1. 15R-SiC in R3m, uniaxially strained by +0.8% along [11-20]: hybrid DFT (HSE06) calculated E<sub>g</sub>^dir 4.259 eV, strain energy 1.007 meV per atom, uniaxial tensile stress (negative in compression) 3.901 GPa [experimental value: unstrained SiC (3C, F-43m): smallest direct gap = 6.0 eV (298 K)]
2. orthorhombic Ga<sub>2</sub>O<sub>3</sub> in Pbcn: evGW0@PBEsol calculated E<sub>g</sub>^dir 4.713 eV [experimental value: Ga2O3 (β, C2/m): smallest direct gap = 4.9 eV (ARPES)]
3. hexagonal InY<sub>2</sub>RbS<sub>4</sub> in P-6m2, ε<sub>biax</sub> = +2% in the (11-20) plane, all other strains zero: DD-RSH-CAM calculated E<sub>g</sub>^dir 3.413 eV
4. LiAg2SbS4 in I-4: optB86b-vdW calculated E<sub>g</sub>^dir 0.628 eV
5. CuAu-ordered CuInS2 in P-4m2: r2SCAN+D3(BJ) calculated E<sub>g</sub>^dir 0.370 eV [experimental value: CuInS2 (chalcopyrite, I-42d): band gap = 1.55 eV (single crystal, optical absorption)]
6. hexagonal CdCaNH in P6<sub>3</sub>mc: evGW0@PBEsol calculated E<sub>g</sub>^dir 2.160 eV
7. Al6N5P in P31m, -2.4% biaxial strain in the (0001) plane: EV93 calculated E<sub>g</sub>^dir 3.637 eV
8. orthorhombic InLaSe<sub>3</sub> in Pnma, in the LaLuSe<sub>3</sub> lattice: DD-RSH-CAM calculated E<sub>g</sub>^dir 1.825 eV
9. tetragonal AlB<sub>2</sub>N<sub>2</sub>P in I-4m2, uniaxially strained by +3% along [001]: TASK calculated E<sub>g</sub>^dir 1.798 eV
10. tetragonal ordered Mg<sub>0.4</sub>Zn<sub>0.6</sub>O in I4/mmm, under biaxial strain of +3% in the (001) plane: TASK calculated E<sub>g</sub>^dir 4.312 eV [experimental value: Mg0.4Zn0.6O (alloy, wurtzite, P63mc): optical gap = 4.35 eV (film, 298 K, direct-gap plot, excitonic edge, barrier layer, optical transmittance)]
11. orthorhombic AlB<sub>4</sub>N<sub>5</sub> in Imm2, at 3 GPa: hybrid DFT (HSE06) calculated E<sub>g</sub>^dir 4.729 eV
12. rhombohedral TaLaBa<sub>2</sub>O<sub>6</sub> in R-3, under biaxial strain of -3% in the (0001) plane: r2SCAN+D3(BJ)-ATM calculated E<sub>g</sub>^dir 4.332 eV